Simulation summary

| crystal | space group | system | measured | method | remark | computed bandgap energy [eV] |
|---|---|---|---|---|---|---|
| Li2O | Pnma | under biaxial strain of +2.4% in the (001) plane | unstrained Li2O (Fm-3m): band gap 8.0 eV (single crystal) | AM05 | - | 5.5 |
| MgTe | R-3m | - | MgTe (phase not stated): band gap 3.6 eV | HSE12 | - | 3.0 |
| Cd4SnSe2Te3 | R3m | - | - | HSE | - | 0.0 |
| calcite CaCO3 | - | (10-10) in-plane biaxial strain of +2.25%, no out-of-plane cell relaxation | - | MGGAC | - | 6.1 |
| ScGeTe3 | P-31m | at the lattice parameters of ScSiTe3 | - | rev-vdW-DF2 | doubtful: the gap is so narrow that the bands may be crossed or inverted | 0.1 |
| wurtzite InAs | - | under biaxial strain of -1.5% in the (0001) plane | InAs (wurtzite, P63mc): band gap 0.48 eV (nanostructure, 10 K, polarized photocurrent spectroscopy) | r²SCAN | - | 0.2 |
| MgIn2S4 | P-42m | - | - | HSE | - | 2.8 |
| MgCd3Se3S | R3m | - | - | GGA-PBEsol | - | 1.1 |
| ordered Zr0.5Ti0.5O2 | C2 | under biaxial strain of -1.5% in the (001) plane | unstrained Zr0.5Ti0.5O2 (alloy, Pbcn): band gap 3.65 eV (diffuse reflectance at room temperature) | GW (G0W0@PBE) | - | 4.2 |
| Ba3MoO6 | C2/m | under biaxial strain of +1.5% in the (001) plane | - | HSE | - | 3.4 |
| Ti3InGa2 | P4/mmm | - | - | HISS | - | 0.0 |
| ordered Cd0.25Zn0.75O | R-3m | at the lattice parameters of MgZn3O4 | Cd0.25Zn0.75O (alloy, P63mc): band gap 2.46 eV (film, near-band-edge luminescence) | WC | - | 0.6 |
| BaLaZn2Si2 | P-3m1 | - | - | HSE03 | - | 0.0 |
| SnGe3STe3 | Pm | - | - | optB88-vdW | - | 0.2 |
| CrB2 | R-3m | - | CrB2 (P6/mmm): band gap 0 eV (a metal, no gap) | GGA-PBEsol | - | 0.0 |
| La7In | Fm-3m | - | - | mBEEF | - | 0.0 |
| PdV2O6 | P-1 | at the lattice parameters of CuV2O6 | - | PBEsol+DMFT | - | 1.2 |
| Cs2GeF2Cl4 | I4/mmm | - | - | HISS | - | 5.3 |
| BaZnGa | P6_3/mmc | at the lattice parameters of SrZnGa | - | AM05 | - | 0.0 |
| Hf2RhAu3 | P4mm | [110] axis strained uniaxially by -1% | - | GGA-PBEsol | - | 0.0 |
| LiAuC2 | P-6m2 | - | - | HSE | - | 2.0 |
| SnSi2 | I-4m2 | at p = 2 GPa | - | r²SCAN | - | 0.4 |
| BaHBrCl | Pm | - | - | HSE | - | 6.3 |
| BaPdZnIn | R3m | at the lattice parameters of BaAuZnIn | - | HSE | - | 0.0 |
| La2Br4ICl | Amm2 | shear strain of +3.6% between the [010] and [100] directions | - | M05 | - | 4.3 |
| LaRuC2 | Amm2 | at the lattice parameters of LaCoC2 | - | GGA-PBEsol | - | 0.0 |
| HfZrS3Te | P3m1 | under biaxial strain of -0.75% in the (0001) plane | - | HSE06+D3(BJ) | - | 0.0 |
| BaSe2S | P-42_1m | - | - | HISS | - | 2.4 |
| YAgSe2 | C2 | at the lattice parameters of YAgS2 | - | rSCAN | - | 0.9 |
| orthorhombic CoP | - | - | - | HSE | - | 0.0 |
| GaIn2B2As5 | Cm | - | - | AM05 | - | 0.2 |
| TaTi2SiC4 | P3m1 | [0001] axis strained uniaxially by -1.6% | - | HSE | - | 0.0 |